DFT results

| Compound | Space group | System | Theory | Result | experiment |
|---|---|---|---|---|---|
| Ca<sub>2</sub>PdAu | Cmmm, no. 65 | - | r2SCAN meta-GGA | unit-cell parameter a 5.048 Å; unit cell dimension b 5.052 Å; unit cell dimension c 7.067 Å; density ρ 7.067 g cm⁻³; avg. NN distance r<sub>NN</sub> 3.067 Å; average distance from Pd to its 8 nearest neighbors 3.053 Å | - |
| ordered Hf<sub>0.2</sub>Zr<sub>0.8</sub>Co | P4/mmm, no. 123 | Sc atom occupying a Zr lattice site (site 1 of 2), 1/16 substitution | GGA-PBEsol | unit-cell parameter a 3.141 Å; unit cell dimension c 15.63 Å; average of the 8 shortest interatomic distances from the doping site 2.737 Å; change in average atomic volume -0.138 % | - |
| LuPtAl | Pnma, no. 62 | Zr atom occupying a Lu lattice site, 1/8 substitution | r2SCAN meta-GGA | unit-cell parameter a 6.732 Å; unit cell dimension b 4.338 Å; unit cell dimension c 7.629 Å; average of the 11 shortest interatomic distances from the doping site 3.036 Å; change in average atomic volume -0.731 % | - |
| Ga4Al3As7 | P1 | - | r2SCAN meta-GGA | unit-cell parameter a 5.671 Å; unit cell dimension b 6.946 Å; unit cell dimension c 8.968 Å | - |
| In<sub>2</sub>Ti<sub>2</sub>O<sub>7</sub> | C2/m, no. 12 | P atom occupying an O lattice site (2-fold site), 1/21 substitution | r2SCAN meta-GGA | unit-cell parameter a 6.719 Å; unit cell dimension b 9.062 Å; unit cell dimension c 5.253 Å; average of the 2 shortest interatomic distances from the doping site 2.419 Å; change in average atomic volume 3.029 % | - |
| La<sub>2</sub>Pd<sub>3</sub>TiSn<sub>4</sub> | C222, no. 21 | Pb atom occupying a Sn lattice site (site 2 of 3), 1/12 substitution | r2SCAN meta-GGA | unit-cell parameter a 6.322 Å; unit cell dimension b 6.332 Å; unit cell dimension c 11.61 Å; average of the 4 shortest interatomic distances from the doping site 2.784 Å; change in average atomic volume 0.599 % | - |
| ilmenite-type zinc metastannate | - | Ta atom occupying a Sn lattice site, 25% Ta doping | r2SCAN meta-GGA | unit-cell parameter a 5.336 Å; unit cell dimension c 14.03 Å; average of the 6 shortest interatomic distances from the doping site 2.017 Å; change in average atomic volume 1.151 % | - |
| FeCr<sub>2</sub>S<sub>4</sub> (iron chromium sulfide) | C2/m, no. 12 | - | r2SCAN meta-GGA | unit-cell parameter a 11.66 Å; unit cell dimension b 3.168 Å; unit cell dimension c 5.696 Å; density ρ 5.040 g cm⁻³; avg. NN distance r<sub>NN</sub> 2.239 Å; interaxial angle β in the conventional cell 115.6 degrees | a = 12.84, b = 3.44, c = 5.94 Å (X-ray diffraction, on the paper's own axes), density 4.19 g/cm³ (Cr3S4 type) |